- SiGe (Cm): PET-OMat-S (machine-learned potential) cell volume per atom 21.9 Å^3/atom
- CoPdNi2 (P4/mmm, tetragonal): r²SCAN cell volume per atom 11.8 Å^3/atom
- Pt4Pd5Zn4 (I4/m, tetragonal): PET-OMat-S (machine-learned potential) cell volume per atom 14.9 Å^3/atom
- Au4Cu (I4/mmm, tetragonal): MACE-MPA-0 (machine-learned potential) cell volume per atom 16.9 Å^3/atom
- CdAlBiTe (Cm): r²SCAN cell volume per atom 33.6 Å^3/atom
- Ti3Rh6Fe2Co (C2/m, monoclinic): PET-OMat-S (machine-learned potential) cell volume per atom 13.7 Å^3/atom
- theta-iron carbide: r2SCAN+rVV10 cell volume per atom 9.5 Å^3/atom; vs lab value: volume = 9.68 Å³/atom (180 K, diffraction)
- Sc6As5Se (C2/m, monoclinic): PBEsol cell volume per atom 19.8 Å^3/atom
- Ag2TaNbO6 (P4/mmm): r2SCAN+rVV10 cell volume per atom 12.3 Å^3/atom
- Ag4In5 (C2/m, monoclinic): PET-OMat-S (machine-learned potential) cell volume per atom 23.2 Å^3/atom
- Ba2Ca2Ag4TeS3F4 (I4mm): r²SCAN cell volume per atom 20.2 Å^3/atom
- Ta5NbIn2 (I4/mmm): r²SCAN cell volume per atom 18.7 Å^3/atom
- Li4OBrCl (Cmcm, orthorhombic): vdW-DF3-opt2 cell volume per atom 14.0 Å^3/atom
- K2TlVSe4 (I-42m, tetragonal): HSE06 cell volume per atom 31.3 Å^3/atom
- MoMnFeGa (F-43m, cubic): MACE-MPA-0 (machine-learned potential) cell volume per atom 13.1 Å^3/atom
- Sr2SH2 (P-3m1, trigonal): WC cell volume per atom 20.4 Å^3/atom
- Hf4Zr2FeAs2 (Amm2): r²SCAN cell volume per atom 18.9 Å^3/atom
- Ti3Co3RuAl (C222_1, orthorhombic): PBEsol cell volume per atom 12.8 Å^3/atom
- Mg2Cd3Se2Te3 (I-4m2, tetragonal): PET-OMat-S+D3(BJ) (machine-learned potential) cell volume per atom 31.5 Å^3/atom
- Ag6GeSO8 (I4_1/amd, tetragonal): r²SCAN cell volume per atom 13.9 Å^3/atom; vs lab value: volume = 14.42 Å³/atom (diffraction)
- RuAlGa (Fdd2, orthorhombic): PBEsol cell volume per atom 13.8 Å^3/atom
- Ag2SiTe3 (P2_1/c, monoclinic): r²SCAN cell volume per atom 29.6 Å^3/atom
- MgSnZn2O4 (Cm, monoclinic): r²SCAN cell volume per atom 13.0 Å^3/atom
- Mg2HgZn2Se5 (R3m, rhombohedral): r²SCAN cell volume per atom 25.4 Å^3/atom